DFT results

With DFT (PBEsol), we obtain for TiSiC2 [R3m, #160] (-1% strain applied along the [1-100] axis) a Hill shear modulus of 61.19 GPa, a Young's modulus E in the Hill approximation of 166.1 GPa, a strain energy per atom of 1.123 meV/atom, a tension-positive uniaxial stress of -2.961 GPa and a Poisson's ratio (Voigt–Reuss–Hill average) of 0.357.

With DFT (PBEsol), we obtain for α-CsCl [Pm-3m, #221] a Hill shear modulus of 10.86 GPa, a Young's modulus E in the Hill approximation of 27.27 GPa, a c11 of 37.63 GPa, a c12 of 9.02 GPa and a c44 of 9.02 GPa. Experiment gives it a shear modulus of 10.1 GPa, a Young's modulus of 25 GPa, a C11 of 36.44 GPa (single crystal, 298 K), a C12 of 8.82 GPa (CsCl type, single crystal, 298 K) and a C44 of 8 GPa (CsCl structure, single crystal, 298 K, adiabatic, ultrasonic).

Calculations on InI [Cmcm, #63] with PET-OMAD-S (machine-learned potential) yield a Hill shear modulus of 9.83 GPa, a Young's modulus E in the Hill approximation of 25.07 GPa, a Poisson's ratio (Voigt–Reuss–Hill average) of 0.276, an isotropic aggregate VP of 2.336 km s⁻¹, a polycrystalline shear wave velocity of 1.300 km s⁻¹ and a Debye temperature from elastic constants of 132.4 K.

Calculations on LiC [Immm, #71] (-0.8% (001) biaxial strain) with DFT (PBEsol) yield a Hill shear modulus of 30.19 GPa, a Young's modulus E in the Hill approximation of 74.47 GPa, a strain energy per atom of 0.675 meV/atom, a half-trace of the in-plane stress tensor (compression negative) of -1.050 GPa and a Poisson's ratio (Voigt–Reuss–Hill average) of 0.233.

Calculations on LiNbO3-type LiTaO3 with DFT (PBEsol) yield a Hill shear modulus of 91.42 GPa, a Young's modulus E in the Hill approximation of 222.4 GPa, a c11 of 234.8 GPa, a c12 of 50.46 GPa and a c13 of 85.27 GPa. When LiTaO3 (R3c) is measured, the shear modulus is 92.02 GPa (trigonal, 298 K, Hill average of single-crystal elastic constants), the Young's modulus is 200 GPa (approximate value), the C11 is 233.05 GPa (single crystal, constant field), the C12 is 47 GPa (single crystal, 298 K, constant field) and the C13 is 80 GPa (trigonal, single crystal, constant electric field).

Calculations on antiperovskite Ti3InC [Pm-3m] with PET-OMAD-S (machine-learned potential) yield a Hill shear modulus of 79.05 GPa, a Young's modulus E in the Hill approximation of 201.1 GPa, a c11 of 283.4 GPa, a c12 of 78.39 GPa, a c44 of 66.37 GPa and a Poisson's ratio (Voigt–Reuss–Hill average) of 0.272.

Calculations on MgCdTe2 [R3m] with DFT (PBEsol) yield a Hill shear modulus of 12.80 GPa, a Young's modulus E in the Hill approximation of 34.62 GPa, a c11 of 60.24 GPa, a c12 of 30.83 GPa and a c13 of 26.78 GPa.

Calculations on 2H-SiC (+1.5% (10-10) biaxial strain) with DFT (PBEsol) yield a Hill shear modulus of 180.5 GPa, a Young's modulus E in the Hill approximation of 417.0 GPa, a strain energy per atom of 7.589 meV/atom, a half-trace of the in-plane stress tensor (compression negative) of 7.903 GPa and a Poisson's ratio (Voigt–Reuss–Hill average) of 0.155. As measured, unstrained SiC (hexagonal (α), P63mc) has a shear modulus of 168.3 GPa (293 K). As measured, unstrained SiC (phase not stated) has a Poisson's ratio of 0.14 (ceramic). As measured, unstrained SiC (α, P63mc) has a Young's modulus of 490 GPa (single crystal, whisker, tensile modulus along whisker axis).

With DFT (PBEsol), we obtain for Sc2InN3 [Immm, #71] a Hill shear modulus of 127.9 GPa, a Young's modulus E in the Hill approximation of 316.4 GPa, a Poisson's ratio (Voigt–Reuss–Hill average) of 0.237, an isotropic aggregate VP of 7.941 km s⁻¹ and a polycrystalline shear wave velocity of 4.662 km s⁻¹.

Calculations on AlB5N6 [P31m, #157] with PET-OMAD-S (machine-learned potential) yield a Hill shear modulus of 267.5 GPa, a Young's modulus E in the Hill approximation of 631.3 GPa, a largest normal-mode wavenumber at the simulation cell's Brillouin-zone center of 1053 1/cm, a ΔH_mix relative to AlN (P63mc) and BN (P63mc) of 134.9 meV/atom, a Poisson's ratio (Voigt–Reuss–Hill average) of 0.180 and an estimated Vickers hardness (empirical correlation) of 40.39 GPa.

With DFT (PBEsol), we obtain for Al2GaN3 [I4/mmm] a Hill shear modulus of 199.2 GPa, a Young's modulus E in the Hill approximation of 473.9 GPa, a c11 of 574.6 GPa, a c12 of 21.18 GPa and a c13 of 170.5 GPa.

With DFT-LDA, we obtain for B1 LiCl a Hill shear modulus of 27.61 GPa, a Young's modulus E in the Hill approximation of 67.65 GPa, a c11 of 76.77 GPa, a c12 of 23.17 GPa and a c44 of 28.16 GPa. Experiment gives it a shear modulus of 19.3 GPa, a Young's modulus of 47.97 GPa (NaCl structure, polycrystal, 298 K, Voigt-Reuss-Hill average of single-crystal constants, from single-crystal elastic constants), a C11 of 49.3 GPa (cubic, 298 K), a C12 of 23.1 GPa (single crystal, 300 K) and a C44 of 24.6 GPa (single crystal, 300 K).